Au2AlPbO4 in P-6m2, no. 187 (+3% biaxial strain in the (0001) plane) was studied in GGA-PBE, where its lattice parameter along the a axis equals 3.279 Å, its cell length c equals 25.43 Å, its mass per unit volume equals 9.705 g/cm³, its average nearest-neighbor distance equals 2.091 Å, its shortest Al–neighbor distance in the first coordination shell equals 2.076 Å and its longest Al–X distance (X = first-shell neighbor) equals 2.077 Å.
PbSiAs2 in R3m, no. 160 was studied in GGA-PBEsol, where its mass per unit volume equals 5.968 g/cm³, its average nearest-neighbor distance equals 2.533 Å, its lattice parameter along the a axis equals 4.434 Å, its cell length c equals 18.89 Å and its ⟨dNN⟩ (As site, 4-fold coordination) equals 2.656 Å.
Within GLLB-SC, GaAlAsP in Pm (-1.5% uniaxial strain along [010]) is found to have a conduction-band effective mass of 0.32 m_e.
Within LDA, a sheet of MoSeTe (remark: doubtful) is found to have an electron affinity (EA) of 4.34 eV.
Within GGA-PBE, elpasolite Cs2LiYCl6 in Fm-3m is found to have a minimum optical phonon frequency ω_min at the Γ point (imaginary modes negative) of 43.89 cm⁻¹.
Within GGA-PBE, YMn2Ge2C in P4/mmm, no. 123 is found to have a magnetization M of 0.21 μB per atom.
rock-salt zirconium nitride was studied in PW91, where its density of states within about 0.2 eV of the Fermi energy equals 0.329 states/eV per atom and its avg. Fermi velocity vF equals 10.28 10⁵ m/s.
Within PBE+U, AgCrS2 in R3m (-2% biaxial strain in the (0001) plane) is found to have a magnetization M of 0.75 μB per atom.
Within GGA-PBEsol, FeNi3 in Pmmm, no. 47 is found to have a magnetization M of 1.11 μB per atom. In experiments on FeNi3 (Pm-3m), the saturation moment per atom is 1.183 μB (magnetic induction).
Within SevenNet-l3i5 (machine-learned potential), rhombohedral YOF in R-3m (started as R-3m) is found to have a ΔE relative to P4/nmm of -8.95 meV per atom.
Within HSE, TiSi3O8 in R3m is found to have a calculated band gap of 6.08 eV.
Within GGA-PBEsol, CuFeS2O8 in C2/m, no. 12 is found to have a volume of 11.5 Å³/atom.
LiGaGe in P63mc (-1% biaxial strain in the (0001) plane) was studied in GGA-PBEsol (remark: doubtful), where its density of states within about 0.2 eV of the Fermi energy equals 0.071 states/eV per atom.
K3RbSeTe4 in Imm2 was studied in MACE-MPA-0 (machine-learned potential), where its volume equals 45.4 Å³/atom.
YSc2In2N5 in Immm, no. 71 (+1.6% biaxial strain in the (001) plane) was studied in HSEsol, where its calculated Eg^dir equals 1.887 eV.
Within GGA-PBEsol, AgAu5AlSn in R3m, no. 160 (on the lattice of AgCu5AlSn) is found to have an average nearest-neighbor distance of 2.576 Å and a mean distance between the Au site and its first-shell neighbors of 2.745 Å.